DFT results

r²SCAN predicts that the (110) surface plane of Ta₂MnRu (P4/mmm, No. 123) (4.3 Å thick film) (remark: doubtful) has a work function of 4.43 eV. PBEsol predicts that H_O in alpha-TeO₂ (P4₁2₁2, No. 92) (1-in-16 replacement) has a substitution energy of 3.30 eV. BEEF-vdW predicts that the (100) surface plane of C49 HfGe₂ (9.5 Å thick film) (remark: doubtful: the cell's symmetry or starting geometry may have kept it from a lower structure) has a work function of 4.64 eV. LDA predicts that the (110) surface plane of La₂RhSn₄ (Amm2, No. 38) (8.1 Å thick film) has a density of states within about 0.2 eV of the Fermi level of 0.690 states/eV per atom. r2SCAN+rVV10 predicts that a neutral Mo vacancy in MoNi3 (Pm-3n) (32-atom cell) has a calculated gap between filled and empty levels of 0.000 eV. HSE06 predicts that a neutral Ni-on-P antisite in HfNiP (Pnma) (24-atom cell, from the pure elements) (remark: doubtful: it includes the strain energy of another functional's geometry) has a formation energy of 2.25 eV. TPSSh predicts that As_O in LiNbO3-type ZnTiO₃ (R3c, No. 161) (1-in-24 replacement) has a calculated widest gap near the Fermi level of 1.206 eV, a calculated gap between filled and empty levels of 1.206 eV, a net spin moment of the cell of 1 μB and a largest spin moment on one atom of 0.343 μB. Experimentally, undoped ZnTiO3 (R-3) has a band gap of 3.1 eV. r2SCAN+SOC gives Ga_Ge in ordered Ge₀.₅Si₂Sn₀.₅C₂ (Cm, No. 8) (1-in-5 replacement) a density of states within about 0.4 eV of the Fermi level of 0.086 states/eV per atom. HSEsol gives the (100) surface of ScHfTaO6 (P42nm) (4.8 Å film) a calculated smallest direct gap of 5.614 eV. PBEsol predicts that the (100) surface plane of TiV₆Mn₂ (C2/m, No. 12) (8.8 Å thick film) has a work function of 4.23 eV. HISS gives Al substituting for In in β-InSe (P63/mmc) (1 in 16) a calculated widest gap near the Fermi level of 1.639 eV and a calculated gap between filled and empty levels of 1.639 eV. As measured, undoped InSe (P63/mmc) has a band gap of 1.27 eV (300 K, optical absorption). r²SCAN gives the (010) surface plane of Pt₇Cu₅ (C2/m, No. 12) (4.0 Å thick film) a mean distance to the nearest neighbour of 2.539 Å, a distance between the film's outermost nuclei of 2.568 Å and a shortest distance between two atoms of 2.407 Å. HSE06 predicts that S_Br in KHBr₂ (I4/mcm, No. 140) (1-in-16 replacement) has a calculated widest gap near the Fermi level of 3.611 eV, a calculated gap between filled and empty levels of 1.379 eV, a net spin moment of the cell of 1 μB and a largest spin moment on one atom of 0.176 μB. optPBE-vdW predicts that Pd_Ru in SrRu₂GeP (I4mm, No. 107) (1-in-10 replacement) (remark: doubtful: it includes the strain energy of another functional's geometry) has a substitution energy of -0.30 eV. PET-MAD-S 1.6 (machine-learned potential) gives FrRb₄H₅ (Immm, No. 71) a formation energy of -0.20 eV per atom. LDA gives the (001) surface of Cs2IrOCl5 (Cmcm) (12.9 Å film) a largest spin moment on one atom of 0.946 μB. LDA predicts that the (110) surface plane of CaIrB (C2/m, No. 12) (10.9 Å thick film) (remark: doubtful: it includes the strain energy of another functional's geometry) has a surface energy of 1.51 J/m². r²SCAN gives the (100) surface of NbPd4 (I4/m) (12.5 Å film) a work function of 4.37 eV. PBEsol gives the (010) surface plane of Fe₄ZnGa (C2/m, No. 12) (4.0 Å thick film) a work function of 4.74 eV. GAM predicts that Pb_Sb in AgSbTe₂ (I4₁/amd, No. 141) (1-in-8 replacement) (remark: doubtful) has a substitution energy of -0.40 eV. DD-r2SCANH predicts that Pd_W (site 1 of 2) in gamma-WO₃ (1-in-8 replacement) (remark: doubtful) has a calculated widest gap near the Fermi level of 1.161 eV and a net spin moment of the cell of 2 μB. Measurements on undoped WO3 (monoclinic, P21/c) find a band gap of 2.8 eV. HSE06 predicts that the (100) surface plane of Au₅Ag₂Cu (I4/mmm, No. 139) (4.0 Å thick film) has a work function of 4.91 eV. HSEsol gives AuNbS₃ (Cmcm, No. 63) a density of states within about 0.4 eV of the Fermi level of 0.025 states/eV per atom. r2SCAN+SOC predicts that the (100) surface plane of BaAuIn₂Ge (I4mm, No. 107) (4.7 Å thick film) has a surface energy of 0.69 J/m². rev-vdW-DF2 gives TiFe2Si (Fm-3m) a volume of 11.3 Å³ per atom. HSE12+SOC predicts that the (010) surface of Ba3MgGe2 (Ibam) (15.3 Å film) has a calculated band gap of 0.63 eV. PBEsol+DMFT predicts that Fe_As in Cu₃AsS₄ (P4̄3m, No. 215) (1-in-4 replacement) has a largest lasting moment of a d shell in the paramagnet of 2.999 μB and a largest instantaneous moment of a d shell of 3.163 μB. MN12-SX gives V_S× in ordered Ga₀.₅Al₀.₅Se₀.₅S₀.₅ (P3̄m1, No. 164) (32-atom host supercell) (remark: doubtful: the cell, or its vacuum, may be too small for this result) a calculated widest gap near the Fermi level of 1.386 eV and a calculated gap between filled and empty levels of 1.386 eV. r²SCAN gives Ga₂NP (P1, No. 1) a lattice constant a of 3.525 Å, a lattice constant b of 6.069 Å and a lattice constant c of 6.113 Å. r2SCAN+D3(BJ) gives the (101̄0) surface plane of La₆AlSb₂ (P6̄2m, No. 189) (14.7 Å thick film) a work function of 2.78 eV. GAM gives the (112̄0) surface plane of ZnMoF₆ (R3̄, No. 148) (13.0 Å thick film) a magnetic moment of 0.25 μB per atom. rVV10 predicts that MoPd₂ (R3̄m, No. 166) has a volume of 15.8 Å³ per atom.